| crystal | symmetry | system | theory | remark | result | experiment |
|---|---|---|---|---|---|---|
| B2 AlNi | No. 221 | - | PBEsol+DMFT | - | max. long-lived d moment (PM state) 0.031 μB; largest instantaneous d-electron local moment 0.929 μB; effective mass enhancement 1.155 | - |
| hexagonal Al2Ni4ZrSc | No. 187 | - | hybrid DFT (HSE06) | - | computed band gap 0.00 eV | - |
| triclinic C12H14MnN4O14 | No. 2 | - | BEEF-vdW | - | cell volume per atom 10.6 Å³ per atom | volume 9.99 Å³/atom (297 K, diffraction) |
| triclinic C9H8BrNO2 | No. 2 | pressure: 6 GPa | r²SCANh | - | computed minimum direct band gap 2.257 eV | - |
| orthorhombic In4AuAgZr2 | No. 38 | - | DFT (PBEsol) | - | density of states within about 0.2 eV of the Fermi energy 0.533 states/eV per atom | - |
| monoclinic IrN2 | No. 14 | - | DFT (PBEsol) | - | computed band gap 0.40 eV | - |
| trigonal GeSi2 | No. 164 | - | SevenNet-0 (machine-learned potential) | - | cell volume per atom 21.5 Å³ per atom | - |
| 15R-ZnS | No. 160 | biaxial ε∥ = +4.5%, (0001) plane | DFT (r2SCAN) | - | a-axis lattice constant 3.979 Å; lattice constant c 45.50 Å; calculated density 3.890 g/cm^3; mean distance to the closest neighbouring atom 2.344 Å; shortest S–X distance (X in the first shell) 2.342 Å; longest S–X distance (X = first-shell neighbor) 2.400 Å | unstrained ZnS (15R, R3m): a = 3.82, c = 46.8 Å (hexagonal axes); unstrained ZnS (phase not stated): density 4.09 g/cm³ (298 K, CVD) |
| hexagonal Fe5Eu | No. 191 | - | PET-OMat-S (machine-learned potential) | - | E_form 0.17 eV atom⁻¹ | - |
| monoclinic SiSSe | No. 6 | - | DFT (LDA) | - | computed band gap 0.56 eV | - |
| C4H10N2O4 | P21/c | - | r²SCAN+D3(BJ) | doubtful | average electron effective mass 3.86 m0 | - |
| PdPtLiZn | I4/mmm | - | hybrid DFT (HSE06) | - | elastic constant C33 198.6 GPa; elastic constant C44 69.99 GPa; Poisson's ratio (Hill) 0.296; vL (polycrystal) 4.184 km s⁻¹; isotropic aggregate VS 2.254 km s⁻¹; elastic Debye temperature θD 314.6 K | - |
| tetragonal NbScSr2O6 | No. 127 | - | hybrid DFT (HSE06) | - | calculated density 5.160 g/cm^3; mean distance to the closest neighbouring atom 2.091 Å; a-axis lattice constant 5.677 Å; lattice constant c 8.172 Å | - |
| monoclinic MnSr2N2O8 | No. 12 | - | DFT (r2SCAN) | - | maximum atom-resolved spin moment 4.486 μB | - |
| rhombohedral Mo3NbTa2 | No. 166 | - | mBEEF | - | cell volume per atom 16.9 Å³ per atom | - |
| hexagonal CoYGe | No. 194 | in the unit cell of UCoGe | DFT (LDA) | - | density of states within about 0.2 eV of the Fermi energy 0.612 states/eV per atom; maximum atom-resolved spin moment 0.000 μB | - |
| hexagonal FeMn | No. 183 | - | MACE-MPA-0 (machine-learned potential) | - | ΔE vs. P-3m1 order 77.14 meV/atom | - |
| tetragonal AlAgGeS4 | No. 82 | -2% axial strain in the [001] direction | DFT (PBEsol) | - | strong-absorption onset (α = 10 μm⁻¹) 2.506 eV; reflectance at 589 nm 25.22 %; refractive index at a wavelength of 589 nm 3.018; optical extinction coefficient at a wavelength of 589 nm 0.009; refractive index at a wavelength of 193 nm 2.278; optical extinction coefficient at a wavelength of 193 nm 1.722 | - |
| cubic Sc2GeS4 | No. 227 | in the unit cell of Sc2GeSe4 | hybrid DFT (HSE06) | - | computed minimum direct band gap 2.163 eV | - |
| monoclinic Pd2Co5 | No. 12 | - | EAM (force field) | - | isotropic shear modulus μ (Hill approximation) 55.14 GPa; VRH-averaged elastic modulus E 149.9 GPa; Poisson's ratio (Hill) 0.359; vL (polycrystal) 5.085 km s⁻¹; isotropic aggregate VS 2.383 km s⁻¹; elastic Debye temperature θD 345.1 K | - |
| tetragonal CuNiCo2 | No. 99 | - | HISS | - | magnetization M 1.08 μB/atom | - |
| Cu8Pb | I4/mmm | - | DFT (r2SCAN) | - | cell volume per atom 13.1 Å³ per atom | - |
| cubic Sn3Cu | No. 221 | - | DFT (r2SCAN) | - | cell volume per atom 23.3 Å³ per atom | - |
| monoclinic PtNiMg4S8 | No. 12 | -0.8% axial strain in the [100] direction | hybrid DFT (HSE06) | doubtful: the average over energy may be far from the value at the Fermi level itself, and can even change the other way | density of states within about 0.4 eV of the Fermi energy 0.155 states/eV per atom | - |